We ran r²SCAN on ZnNi<sub>3</sub>C (space group #221) and found that its V/N is 10 Å³/atom. We ran r²SCAN on SnGa<sub>2</sub>Ni<sub>3</sub> (space group #187) and found that its V/N is 15 Å³/atom. We ran r²SCAN on In<sub>3</sub>Cu<sub>3</sub>Pd<sub>4</sub>Ni<sub>2</sub> (space group #139) and found that its V/N is 14 Å³/atom. We ran r²SCAN on Zn<sub>3</sub>Tl<sub>2</sub>S<sub>4</sub> (space group #72) and found that its V/N is 23 Å³/atom. When SrLiSb (space group #62) is calculated with r2SCAN+rVV10, the V/N is 27 Å³/atom. Experiment gives it a volume of 27.29 Å³/atom (diffraction). We ran HSE06+D3 on Mo<sub>2</sub>WSe<sub>2</sub>S<sub>16</sub> (space group #149) and found that its V/N is 24 Å³/atom. When Be<sub>2</sub>PN<sub>3</sub> (space group #9) is calculated with r²SCAN, the V/N is 8 Å³/atom. When TaHfAlO<sub>6</sub> (space group #60) is calculated with r²SCAN, the V/N is 11 Å³/atom. We ran r²SCAN on MnHfTe (space group P4/nmm) and found that its V/N is 23 Å³/atom. We ran r²SCAN on Ag<sub>2</sub>YLu<sub>4</sub>Na<sub>3</sub>O<sub>10</sub> (space group #166) and found that its V/N is 14 Å³/atom. When Ru<sub>10</sub>Co<sub>8</sub>Mn<sub>2</sub>B (space group #166) is calculated with r²SCAN, the V/N is 12 Å³/atom. When Zn4Ti3Ge3O16 (space group P1) is calculated with r²SCAN, the V/N is 11 Å³/atom. We ran revTPSS on Y3Sc2Ge3 (space group P63/mcm) and found that its V/N is 23 Å³/atom. We ran r²SCAN on Al<sub>8</sub>Ni<sub>7</sub>Sr (space group #123) and found that its V/N is 14 Å³/atom. When Al<sub>2</sub>CaSr<sub>2</sub>N<sub>4</sub> (space group #15) is calculated with r²SCAN, the V/N is 14 Å³/atom. When TaAg<sub>3</sub>Te<sub>4</sub> (space group #215) is calculated with r²SCAN, the V/N is 33 Å³/atom. We ran r²SCAN on V<sub>4</sub>CsC<sub>4</sub> (space group #65) and found that its V/N is 15 Å³/atom. We ran r2SCAN+rVV10 on Na2MgB4C4 (space group P2/c) and found that its V/N is 9 Å³/atom. We ran r²SCAN on MoWB (space group #69) and found that its V/N is 12 Å³/atom. When CrGaFeO<sub>4</sub> (space group #91) is calculated with r²SCAN, the V/N is 10 Å³/atom. We ran r²SCAN on Ca<sub>3</sub>Ge<sub>2</sub>SiB<sub>6</sub>O<sub>18</sub> (space group #2) and found that its V/N is 10 Å³/atom. We ran r²SCAN on KIrPtSi2 (space group I-4m2) and found that its V/N is 21 Å³/atom. When Al<sub>7</sub>Ga<sub>4</sub>Sc<sub>3</sub> (space group #12) is calculated with r²SCAN, the V/N is 17 Å³/atom. We ran r2SCAN+rVV10 on Th<sub>3</sub>TeO<sub>8</sub> (space group #8) and found that its V/N is 14 Å³/atom. When Pr7In3O2 (space group Cmmm) is calculated with r²SCAN, the V/N is 26 Å³/atom. When Hg<sub>2</sub>GeSiP<sub>4</sub> (space group #121) is calculated with r2SCAN+rVV10, the V/N is 22 Å³/atom. When Cd5SeS4 (space group R3m) is calculated with r2SCAN+rVV10, the V/N is 26 Å³/atom. When ZnCd<sub>2</sub>MgS<sub>4</sub> (space group #82) is calculated with r2SCAN+rVV10, the V/N is 23 Å³/atom. We ran r²SCAN on SnLa (space group #63) and found that its V/N is 32 Å³/atom. We ran r²SCAN on KYPt4 (space group P6/mmm) and found that its V/N is 23 Å³/atom. When WC (tungsten carbide) (space group #194) (without spin polarization) is calculated with r²SCAN, the V/N is 10 Å³/atom. In experiments on WC (P-6m2), the volume is 10.38 Å³/atom (diffraction). When Ti<sub>12</sub>Li<sub>8</sub>B<sub>32</sub>F (space group #187) is calculated with r²SCAN, the V/N is 9 Å³/atom.